Simulation summary

Compound & Space group & System & Method & Volume [Å³ per atom] & lab value \\
\hline
Sc2InAlGaN5 & Cm & - & DFT-PBE & 11.0 & - \\
TaZrSi2 & R-3m & +2% (0001) biaxial strain & MACE-MPA-0 (machine-learned potential) & 18.3 & - \\
MgCd2ZnSe4 & Imm2 & - & DFT-r2SCAN & 26.6 & - \\
MnFeNi2 & Pmmm & - & MEAM (force field) & 11.6 & - \\
ZrPt2NiSi4 & Pm & -2.4% uniaxial strain along [001] & DFT-PBE & 15.7 & - \\
Ti4Si3Ge & Cmmm & - & PET-OMAD-S (machine-learned potential) & 14.5 & - \\
Sn2Si3CGe4 & R3m & - & PET-OMAD-S (machine-learned potential) & 21.5 & - \\
La2ScAlO6 & P4/mmm & pressurized to 4 GPa & DFT-PBE & 12.1 & - \\
matlockite (PbFCl) & P4/nmm & under uniaxial strain of -1.5% in the [001] direction & PET-OMAD-S (machine-learned potential) & 19.8 & unstrained PbFCl (P4/nmm): volume 20.32 Å³/atom (diffraction) \\
La2MnO4 & P42/ncm & - & PBE+U & 15.0 & - \\
BaSrHf2O6 & P4/mmm & - & DFT-PBEsol & 14.0 & - \\
wurtzite indium(III) nitride & P63mc & - & DFT-PBEsol & 15.5 & volume 15.39 Å³/atom (diffraction) \\